{"formula": "GaAlNAs", "sg": "P-6m2", "xc": "GGA-PBE", "volumetric mass density [g/cm³]": 4.484, "avg. NN distance rNN [angstrom]": 2.227, "a-axis lattice constant [angstrom]": 3.857, "lattice constant c [angstrom]": 5.337, "average of the 3 shortest interatomic distances from the As site [angstrom]": 2.227}
{"formula": "WIr3O8", "sg": "P2/m, monoclinic", "xc": "LDA", "mean atomic volume [Å^3/atom]": 10.5}
{"formula": "Nb2W2Se7Te", "sg": "Cm, monoclinic", "case": "(100) in-plane biaxial strain of -3%", "xc": "PBE+D3(BJ)", "strain energy per atom [meV per atom]": 23.32, "average in-plane stress (tensile positive) [GPa]": -5.774}
{"formula": "MoSiC2", "sg": "P6_3mc, hexagonal", "xc": "LDA", "second-order elastic constant C33 [GPa]": 472.2, "second-order elastic constant C44 [GPa]": 77.96}
{"formula": "Sr2HfTiO6", "sg": "Pmm2, orthorhombic", "case": "(001) in-plane biaxial strain of -3%", "xc": "r²SCAN", "remark": "doubtful", "CBM effective mass [m_e]": 1.62}
{"formula": "ordered WS1.5Se0.5", "sg": "Cm, monoclinic", "xc": "PBE0@PBE", "calculated electronic band gap [eV]": 1.98}
{"formula": "PtCuAl2", "sg": "P2/m, monoclinic", "case": "(001) in-plane biaxial strain of -3%", "xc": "LDA", "mean atomic volume [Å^3/atom]": 13.2}
{"formula": "Rb4FeSbCl12", "sg": "P4/mmm", "case": "-2% biaxial strain in the (001) plane", "xc": "MACE-MPA-0 (machine-learned potential)", "mean atomic volume [Å^3/atom]": 30.5}
{"formula": "Al3PAsSb", "sg": "Cm, monoclinic", "case": "(001) in-plane biaxial strain of +4.5%", "xc": "GW (G₀W₀@PBE)", "calculated electronic band gap [eV]": 1.40}
{"formula": "hexagonal close-packed lanthanum", "case": "(0001) in-plane biaxial strain of +1.6%", "xc": "r²SCAN", "a-axis lattice constant [angstrom]": 3.884, "lattice constant c [angstrom]": 5.954, "volumetric mass density [g/cm³]": 5.930, "avg. NN distance rNN [angstrom]": 3.727, "shortest La–neighbor distance in the first coordination shell [angstrom]": 3.727, "maximum first-shell La–neighbour separation r_max [angstrom]": 3.884, "lab value": "unstrained La (hcp, P63/mmc): density = 6.174 g/cm³"}
{"formula": "Ti2Sn3O10", "sg": "P4_2/mnm, tetragonal", "xc": "MACE-MPA-0 (machine-learned potential)", "wavenumber of the lowest-lying optical phonon at the Brillouin zone centre (negative if imaginary) [cm-1]": 74.35}
{"formula": "2H-WSSe", "sg": "P63mc", "xc": "GW (G₀W₀@PBE)", "remark": "doubtful", "calculated Eg (direct) [eV]": 2.195, "lab value": "WSSe (alloy, P63/mmc): optical gap = 1.77 eV (1 layer, micro-photoluminescence peak)"}
{"formula": "TiWRh2", "sg": "P4/mmm, tetragonal", "case": "(001) in-plane biaxial strain of +0.8%", "xc": "GGA-PBE", "calculated electronic band gap [eV]": 0.00}
{"formula": "trigonal Se", "sg": "P3121", "xc": "PBE+D3", "remark": "doubtful: it relaxed to a cell whose proportions differ from the given one's by over 8%; without LO-TO splitting", "maximum zone-center phonon frequency (no LO-TO splitting) [cm-1]": 208, "lab value": "highest zone-centre phonon = 29.5 meV, or 238 cm⁻¹ (trigonal, A1 mode, Raman)"}
{"formula": "MoMnO4", "sg": "Cmmm, orthorhombic", "xc": "GGA-PBE", "remark": "doubtful", "E_form [eV atom⁻¹]": -1.88, "lab value": "MoMnO4 (C2/m): formation enthalpy = -284.8 kcal/mol (298 K, solution calorimetry)"}
{"formula": "Nb2Se5", "sg": "I4/mmm, tetragonal", "xc": "optB86b-vdW", "D(E) averaged from about 0.2 eV below to about 0.2 eV above EF [states/eV per atom]": 0.539}
{"formula": "layered perovskite Li2SrTa2O7", "sg": "I4/mmm, tetragonal", "case": "(001) in-plane biaxial strain of +2.4%", "xc": "SevenNet-l3i5 (machine-learned potential)", "wavenumber of the lowest-lying optical phonon at the Brillouin zone centre (negative if imaginary) [cm-1]": -91.57}
{"formula": "silicon dioxide (SiO2)", "sg": "C2, monoclinic", "case": "under an applied pressure of 5 GPa", "xc": "HSE06@PBE", "calculated electronic band gap [eV]": 7.74, "lab value": "SiO2 (amorphous, fused silica) at ambient pressure: band gap = 9.0 eV (298 K)"}
{"formula": "ScInAl2N4", "sg": "P3m1, trigonal", "case": "(11-20) in-plane biaxial strain of -2.25%", "xc": "GGA-PBE", "remark": "without LO-TO splitting", "maximum zone-center phonon frequency (no LO-TO splitting) [cm-1]": 791}
{"formula": "TaNb2W3C5", "sg": "Cm, monoclinic", "xc": "GGA-PBEsol", "mean atomic volume [Å^3/atom]": 11.4}
{"formula": "SnGe2SiO8", "sg": "Pmmm", "case": "+2% uniaxial strain along [010], other dimensions held", "xc": "rigid-ion Morse (force field)", "strain energy per atom [meV per atom]": 5.606, "uniaxial tensile stress (negative in compression) [GPa]": 8.921}
{"formula": "wurtzite boron nitride", "case": "(11-20) in-plane biaxial strain of +1.6%", "xc": "GFN1-xTB (tight binding)", "direction-averaged hole mass mh (harmonic mean) [m_e]": 0.990, "strain energy per atom [meV per atom]": 9.260, "average in-plane stress (tensile positive) [GPa]": 15.29}
{"formula": "ordered Mo0.5W0.5O3", "sg": "P4mm, tetragonal", "case": "(001) in-plane biaxial strain of -2.4%", "xc": "SevenNet-0 (machine-learned potential)", "mean atomic volume [Å^3/atom]": 14.3}
{"formula": "Ag4CuNiSn2", "sg": "Pm, monoclinic", "xc": "PET-OMat-S (machine-learned potential)", "wavenumber of the lowest-lying optical phonon at the Brillouin zone centre (negative if imaginary) [cm-1]": 51.41}
{"formula": "PbHgSe2", "sg": "R-3m, rhombohedral", "xc": "GGA-PBE", "mean atomic volume [Å^3/atom]": 27.1}
{"formula": "Sc5Al2N7", "sg": "R-3m, rhombohedral", "case": "uniaxially strained by +1% along [0001]", "xc": "PET-MAD-S 1.6 (machine-learned potential)", "strain energy per atom [meV per atom]": 1.398, "uniaxial tensile stress (negative in compression) [GPa]": 4.399}
{"formula": "YAgOS", "sg": "P3m1, trigonal", "xc": "HSE06@PBE", "calculated Eg (direct) [eV]": 2.353}
{"formula": "AuHg3O2", "sg": "Pmma, orthorhombic", "xc": "PBE+D3(BJ)", "D(E) averaged from about 0.4 eV below to about 0.4 eV above EF [states/eV per atom]": 0.341}
{"formula": "GeSiO4", "sg": "C2", "case": "+2.4% biaxial strain in the (001) plane", "xc": "GLLB-SC", "CBM effective mass [m_e]": 0.65}
{"formula": "K2CuLaCl6", "sg": "Fm-3m, cubic", "case": "under an applied pressure of 2 GPa", "xc": "r²SCAN", "calculated Eg (direct) [eV]": 2.811}
{"formula": "V11CoB8", "sg": "P2/m, monoclinic", "xc": "GGA-PBE", "E_form [eV atom⁻¹]": -0.70}
{"formula": "In2GaAl2As5", "sg": "R3m, rhombohedral", "case": "(11-20) in-plane biaxial strain of -1%", "xc": "CHGNet 0.3.0 (machine-learned potential)", "mean atomic volume [Å^3/atom]": 25.7}